Computed values

formula; symmetry; case; functional; volume [Å³ per atom]; expt.
CdSbP; C2; -; r2SCAN+rVV10; 26.3; -
K6OTe2; P-3m1; -; r2SCAN+rVV10; 31.8; -
tetragonal Zr3BiTe; P4/nmm, no. 129; -; DFT-r2SCAN; 26.9; -
ZnWO4; P2/c; -; r2SCAN+U; 11.0; volume 11.03 Å³/atom (diffraction)
SrCdO2; Pnma; -; DFT-r2SCAN; 15.1; -
La2TiO5; Pnma; -; HSEsol; 15.0; volume 15.47 Å³/atom (diffraction)
hexagonal Cr47GeC48; P-62m, no. 189; without spin polarization; DFT-r2SCAN; 8.2; -
tetragonal CaCdW2O8; I-4, no. 82; -; DFT-HSE06; 12.9; -
orthorhombic Mo16CoNi31; Fmm2, no. 42; -; DFT-r2SCAN; 12.0; -
AuThN; P4/nmm; -; DFT-r2SCAN; 20.3; -
YPd2Al; P63/mmc; -; DFT-r2SCAN; 18.7; -
L12 MnNi3; Pm-3m, no. 221; -; DFT-r2SCAN; 11.2; volume 11.60 Å³/atom (diffraction)
Magnéli phase V7O13; -; -; DFT-r2SCAN; 9.9; volume 9.93 Å³/atom (diffraction)
hexagonal Ti2GaN; P6_3/mmc, no. 194; -; DFT-r2SCAN; 12.9; -
monoclinic LiPH2S2; C2/m, no. 12; -; r2SCAN+D4; 16.5; -
orthorhombic CaSn2O3; Pnma, no. 62; -; DFT-r2SCAN; 17.6; -